First-principles data

| crystal | symmetry | case | observed | functional | result |
|---|---|---|---|---|---|
| CuAgCo2 | P4mm, no. 99 | - | - | PBE | unit-cell parameter a 2.687 angstrom; c-axis length 7.193 angstrom; D_calc 9.251 g/cm^3; ⟨dNN⟩ 2.499 angstrom; shortest interatomic distance 2.378 angstrom |
| Al6GaN7 | R3m, no. 160 | - | - | r2SCAN | unit-cell parameter a 3.102 angstrom; c-axis length 53.20 angstrom |
| AgPtSr2As2 | P-6m2, no. 187 | Mg on the Ag site, 1 in 4 | - | PBEsol | unit-cell parameter a 4.361 angstrom; c-axis length 8.702 angstrom; average bond length at the dopant site (3 nearest neighbors) 2.507 angstrom; volumetric strain based on volume per atom 0.576 % |
| Sn2S3Se | Pm | - | - | PBE+D3(BJ) | unit-cell parameter a 5.856 angstrom; unit cell dimension b 3.708 angstrom; c-axis length 6.414 angstrom; D_calc 4.919 g/cm^3; ⟨dNN⟩ 2.604 angstrom; angle β between the conventional lattice vectors a and c 90.04 degrees |
| vanadium(IV) oxide (VO2) | Pnma, no. 62 | - | VO2 (P21/c): density = 4.65 g/cm³ (specific gravity) | PBEsol | unit-cell parameter a 5.874 angstrom; unit cell dimension b 3.796 angstrom; c-axis length 8.389 angstrom; D_calc 2.945 g/cm^3; ⟨dNN⟩ 1.790 angstrom; shortest interatomic distance 1.755 angstrom |
| Sb4SeTe5 | C2/m | Si substituting for Sb (next to 2 Se and 4 Te), 12.5% Si | - | rev-vdW-DF2 | unit-cell parameter a 20.43 angstrom; unit cell dimension b 4.214 angstrom; c-axis length 7.256 angstrom; average bond length at the dopant site (6 nearest neighbors) 2.928 angstrom; volumetric strain based on volume per atom -2.396 % |
| Hf2CuSb3 | P-4m2, no. 115 | Pt on the Cu site, 1 in 4 | - | PBE | unit-cell parameter a 3.930 angstrom; c-axis length 8.565 angstrom; average bond length at the dopant site (8 nearest neighbors) 2.878 angstrom; volumetric strain based on volume per atom 0.424 % |
| HgZnSSe | R3m | Cl substituting for Se, 25% Cl | - | PBE | unit-cell parameter a 4.180 angstrom |
| cobalt sulfoantimonide (CoSbS) | P213, no. 198 | - | a = 5.844 Å (ullmannite type, high-pressure modification, 298 K), density = 7.08 g/cm³ (ullmannite type, 298 K, high-pressure modification, X-ray density) | PBEsol | unit-cell parameter a 5.754 angstrom; D_calc 7.416 g/cm^3; ⟨dNN⟩ 2.355 angstrom; shortest interatomic distance 2.285 angstrom |
| MoSTe | P3m1, no. 156 | Bi on the S site (site 2 of 4), 8.33% Bi | - | rev-vdW-DF2 | unit-cell parameter a 3.358 angstrom; c-axis length 26.69 angstrom; average bond length at the dopant site (3 nearest neighbors) 2.868 angstrom; volumetric strain based on volume per atom 1.837 % |
| Mo3WSe2Te6 | P-6m2, no. 187 | P on the Se site, 1 in 6 | - | rev-vdW-DF2 | unit-cell parameter a 3.481 angstrom; c-axis length 27.27 angstrom; average bond length at the dopant site (3 nearest neighbors) 2.432 angstrom; volumetric strain based on volume per atom -1.030 % |
| Zr2Ge2SeS | P4mm | - | - | LDA | unit-cell parameter a 3.612 angstrom; c-axis length 8.065 angstrom |
| Mo2NiB2 | Immm | - | a = 3.185, b = 4.56, c = 7.087 Å (powder XRD, on the paper's own axes), density = 8.4 g/cm³ | LDA | unit-cell parameter a 3.148 angstrom; unit cell dimension b 4.491 angstrom; c-axis length 7.003 angstrom; D_calc 9.131 g/cm^3; ⟨dNN⟩ 2.062 angstrom; shortest interatomic distance 1.827 angstrom |
| AlGa | R-3m, no. 166 | - | - | PBE | unit-cell parameter a 2.914 angstrom; c-axis length 14.26 angstrom |
| PdNi | R-3m | Cd substituting for Pd, 12.5% Cd | - | PBE | unit-cell parameter a 2.706 angstrom; c-axis length 25.72 angstrom; average bond length at the dopant site (12 nearest neighbors) 2.747 angstrom; volumetric strain based on volume per atom 1.800 % |
| WHfN2 | P-6m2, no. 187 | C on the N site, 1 in 18 | - | PBE | unit-cell parameter a 2.969 angstrom; c-axis length 5.744 angstrom; average bond length at the dopant site (7 nearest neighbors) 2.282 angstrom; volumetric strain based on volume per atom 0.112 % |
| Al2In2PAs3 | R3m, no. 160 | Mg on the Al site (site 2 of 2), 1 in 8 | - | LDA | unit-cell parameter a 4.086 angstrom; c-axis length 40.27 angstrom; average bond length at the dopant site (4 nearest neighbors) 2.530 angstrom; volumetric strain based on volume per atom 0.715 % |
| Cd2SSe | P3m1 | P substituting for Se, 1 in 9 | - | PBEsol | unit-cell parameter a 4.191 angstrom; c-axis length 6.909 angstrom; average bond length at the dopant site (4 nearest neighbors) 2.485 angstrom; volumetric strain based on volume per atom -0.780 % |
| AlGa2PAs2 | Cm, no. 8 | Cd on the Al site, under -1% of biaxial strain in the (001) plane (on the ordered crystal's own axes), 25% Cd | - | PBEsol | unit-cell parameter a 12.98 angstrom; unit cell dimension b 3.916 angstrom; c-axis length 5.699 angstrom; average bond length at the dopant site (4 nearest neighbors) 2.568 angstrom; volumetric strain based on volume per atom 1.356 % |
| Na2GeTeO6 | R3, no. 146 | - | - | PBEsol | unit-cell parameter a 5.135 angstrom; c-axis length 16.00 angstrom; D_calc 4.666 g/cm^3; ⟨dNN⟩ 1.995 angstrom; average distance from Na to its 6 nearest neighbors 2.410 angstrom |
| InCa | I4/mmm, no. 139 | - | - | PBEsol | unit-cell parameter a 7.252 angstrom; c-axis length 8.308 angstrom; D_calc 4.710 g/cm^3; ⟨dNN⟩ 3.246 angstrom; average distance from Ca to its 12 nearest neighbors 3.422 angstrom |
| lutetium mononitride (LuN) | - | thin film exposing the (001) face, about 10 Å thick | - | PBE | unit-cell parameter a 3.361 angstrom; ⟨dNN⟩ 2.293 angstrom; out-of-plane distance between the outermost atoms 7.003 angstrom |
| Ti4CN3 | Pm-3m, no. 221 | Nb on the Ti site (next to 6 N), 6.25% Nb | - | PBEsol | unit-cell parameter a 4.238 angstrom; average bond length at the dopant site (6 nearest neighbors) 2.158 angstrom; volumetric strain based on volume per atom 0.823 % |
| Sn4Pt | Ccce, no. 68 | - | a = 6.419 Å (298 K, Bond X-ray diffractometry, on the paper's own axes) | r2SCAN | unit-cell parameter a 6.481 angstrom; unit cell dimension b 11.51 angstrom; c-axis length 6.431 angstrom; D_calc 9.272 g/cm^3; ⟨dNN⟩ 2.799 angstrom; average distance from Pt to its 8 nearest neighbors 2.809 angstrom |